{"formula": "O3 Te1", "sg": "R-3c, rhombohedral", "case": "+2.25% shear strain between [0001] and [11-20]", "xc": "DFT (PBEsol)", "computed electronic band gap [eV]": 1.32, "measured": "unstrained O3 Te1 (VF3-type rhombohedral (phase I, beta-O3 Te1), R-3c): band gap 3.25 eV (powder)"}
{"formula": "Hf1 O6 Se2", "sg": "P2_1/c, monoclinic", "xc": "r2SCAN meta-GGA", "remark": "doubtful", "hole effective mass (harmonic mean over directions) [m_e]": 2.959}
{"formula": "Hg1 Mg1 Se1 Te1", "sg": "R3m, rhombohedral", "case": "-4.5% uniaxial strain along [1-100], other dimensions held", "xc": "MACE-MPA-0 (machine-learned potential)", "remark": "without LO-TO splitting", "top zone-centre optical mode [1/cm]": 244}
{"formula": "Al1 B1 Sb2", "sg": "R3m, rhombohedral", "xc": "SCAN", "DOS near E_F (about ±0.2 eV) [states/eV per atom]": 0.024}